Gd4RhIn (F-43m): theory against experiment

Lattice constant a: measured: 13.707 Å (X-ray diffraction) | calculated: PBEsol 13.56 Å